| compound | space group | method | result | experiment |
|---|---|---|---|---|
| Li3PO4 (lithium orthophosphate) | Pnma | r2SCAN shifted to the HSE06 gap | refractive index at long wavelengths 1.55; electronic permittivity 2.41; refractive index at 589 nm 1.56; birefringence at long wavelengths 0.002; birefringence at 589 nm 0.002; Abbe number 86 | refractive index 1.567 (orthorhombic (S1_2), at 589 nm, greatest principal value) |
| C3H8ClNO2 | P212121 | r2SCAN+rVV10 | volume 10.3 Å³/atom | volume 10.90 Å³/atom (diffraction) |
| Zn3Hf2 | Cmcm | r2SCAN | mean Bader charge (Hf) 1.19 e; mean Bader charge (Zn) -0.79 e | - |
| Al4Ga3PdSr2 | P-4m2 | r2SCAN | nearest neighbours (Ga–Al) 2.55 Å; nearest neighbours (Pd–Al) 2.55 Å; nearest neighbours (Sr–Ga) 3.32 Å | - |